Q: What does r2SCAN give for LiTmO2 (Pnma)?
A: The mean atomic volume is 11.7 Å^3/atom.

Task: estimate the r2SCAN result for CeTaN3 (R3c).
Answer: mean atomic volume 12.9 Å^3/atom

Task: estimate the r2SCAN result for TiNb4Te4 (I4/m).
Answer: mean atomic volume 21.9 Å^3/atom

Task: estimate the rev-vdW-DF2 result for CrB-type SrSi.
Answer: mean atomic volume 27.2 Å^3/atom
When SrSi (Cmcm) is measured, the volume is 27.64 Å³/atom (diffraction).

Task: estimate the vdW-DF-cx result for ThBi2Te (Cmcm).
Answer: mean atomic volume 31.9 Å^3/atom

Q: What does PBEsol give for RaGaReN4 (I-4)?
A: The mean atomic volume is 18.5 Å^3/atom.

Task: estimate the PBEsol result for CaTi2Al14Si6 (Fd-3m).
Answer: mean atomic volume 16.0 Å^3/atom

Task: estimate the HSE06 result for BaLa2MgO5 (Immm).
Answer: mean atomic volume 15.5 Å^3/atom

Task: estimate the r²SCAN+rVV10 result for CaICl (Pnma).
Answer: mean atomic volume 28.0 Å^3/atom

Q: What does r2SCAN give for Bi2O3 (C2/m)?
A: The mean atomic volume is 16.5 Å^3/atom.
When Bi2O3 (P-421c) is measured, the volume is 16.88 Å³/atom (diffraction).

Q: What does r2SCAN give for NaLi2Br3 (Cc)?
A: The mean atomic volume is 27.2 Å^3/atom.

Task: estimate the r²SCAN+rVV10 result for RbCaI3 (R3c).
Answer: mean atomic volume 43.8 Å^3/atom

Task: estimate the r2SCAN result for Cu4Cd3WS8 (I-4m2).
Answer: mean atomic volume 22.3 Å^3/atom

Task: estimate the HSE06 result for SrAs2 (P21/m).
Answer: mean atomic volume 25.8 Å^3/atom

Q: What does r²SCAN+rVV10 give for CsBrF4 (Immm)?
A: The mean atomic volume is 18.7 Å^3/atom.

Task: estimate the r²SCAN+rVV10 result for GaPSeS3 (P21/c).
Answer: mean atomic volume 24.0 Å^3/atom

Task: estimate the HSE06+D3 result for HOF (P212121).
Answer: mean atomic volume 11.1 Å^3/atom

Task: estimate the r2SCAN result for CsKPdC2 (P3m1).
Answer: mean atomic volume 27.1 Å^3/atom

Task: estimate the r2SCAN result for Sr2ScAsS2 (I4/mmm).
Answer: mean atomic volume 25.0 Å^3/atom

Q: What does r2SCAN give for Ti4NbN5 (I4/m)?
A: The mean atomic volume is 9.8 Å^3/atom.

Q: What does HSE06 give for KTa(BO3)2 (R-3)?
A: The mean atomic volume is 12.8 Å^3/atom.

Task: estimate the r²SCAN+rVV10 result for Zr2NbIn (P4/mmm).
Answer: mean atomic volume 21.1 Å^3/atom

Task: estimate the r2SCAN result for Na3Ra (P63/mmc).
Answer: mean atomic volume 49.2 Å^3/atom

Q: What does r²SCAN+rVV10 give for ZnBeTe2 (Pmc21)?
A: The mean atomic volume is 25.2 Å^3/atom.